Computed values

Crystal  Space group  Case  measured  Theory  Remark  Result
GeS2  I-42d  -  GeS2 (amorphous): optical gap 3.2 eV (298 K, approximate)  HSE06  -  calculated widest DOS gap near the Fermi level E<sub>F</sub> 3.722 eV; calculated electronic gap between occupied and empty levels 3.722 eV
LuAP  Imma, #74  neutral Lu vacancy defect (Vac<sub>Lu</sub>), 40-atom cell  -  DSH  -  calculated widest DOS gap near the Fermi level E<sub>F</sub> 3.874 eV; calculated electronic gap between occupied and empty levels 1.412 eV; total spin magnetic moment of the cell 3 μ_B; maximum local spin moment 0.827 μ_B
Bi<sub>4</sub>Sr<sub>8</sub>OF<sub>2</sub>  I4/mmm, #139  -  -  r2SCAN  -  calculated widest DOS gap near the Fermi level E<sub>F</sub> 1.293 eV; calculated electronic gap between occupied and empty levels 1.293 eV
lithium orthotantalate  I-43m, #217  neutral Li vacancy defect (Vac<sub>Li</sub>), 32-atom cell  undoped Li3TaO4 (alloy, Fm-3m): band gap 4.65 eV  DD-r²SCANH  doubtful: the moment doesn't fit the electron count, so bands are partly filled on this k-mesh  calculated widest DOS gap near the Fermi level E<sub>F</sub> 5.635 eV; calculated electronic gap between occupied and empty levels 0.000 eV; total spin magnetic moment of the cell 0.750 μ_B; maximum local spin moment 0.222 μ_B
TaCrSr<sub>2</sub>O<sub>6</sub>  I4/m, #87  neutral Sr vacancy defect (Vac<sub>Sr</sub>), 30-atom cell  -  PBEsol  not the ground state  calculated widest DOS gap near the Fermi level E<sub>F</sub> 0.502 eV; calculated electronic gap between occupied and empty levels 0.000 eV
Si<sub>7</sub>CGe<sub>6</sub>  R3, #146  Ga-on-Si substitution (Ga<sub>Si</sub>) (site 2 of 3), 1 in 14  -  rVV10  -  calculated widest DOS gap near the Fermi level E<sub>F</sub> 0.529 eV; calculated electronic gap between occupied and empty levels 0.000 eV
CdI2-type silicon disulfide  -  Se-on-S substitution (Se<sub>S</sub>), 2.08% Se  -  mBEEF  -  calculated widest DOS gap near the Fermi level E<sub>F</sub> 1.893 eV; calculated electronic gap between occupied and empty levels 1.893 eV
3R β-CuCNS  R3m, #160  -  optical gap 3.6 eV (β, p-type, absorption edge at 345 nm, diffuse reflectance)  LDA  -  calculated widest DOS gap near the Fermi level E<sub>F</sub> 2.153 eV; calculated electronic gap between occupied and empty levels 2.153 eV
Al<sub>2</sub>MgSe<sub>4</sub>  -  Ge-on-Al substitution (Ge<sub>Al</sub>) in a sheet, 1 in 8  -  HISS  doubtful  calculated widest DOS gap near the Fermi level E<sub>F</sub> 0.441 eV; total spin magnetic moment of the cell 0.500 μ_B; maximum local spin moment 0.093 μ_B
PbCdSeTe  R3m  neutral Se-on-Pb antisite, 28-atom cell  -  HSE06  -  calculated widest DOS gap near the Fermi level E<sub>F</sub> 1.782 eV; calculated electronic gap between occupied and empty levels 1.782 eV
hexagonal yttrium indium oxide  P6<sub>3</sub>cm, #185  Au-on-In substitution (Au<sub>In</sub>), 1 in 6  undoped YInO3 (P63cm): band gap 3.8 eV (powder, diffuse reflectance edge)  r²SCAN0  -  calculated widest DOS gap near the Fermi level E<sub>F</sub> 3.209 eV; calculated electronic gap between occupied and empty levels 3.209 eV
Rb2LaBiS4  P2/m  Ca substituting for La, 1 in 4  -  r2SCAN  -  calculated widest DOS gap near the Fermi level E<sub>F</sub> 2.278 eV; calculated electronic gap between occupied and empty levels 0.000 eV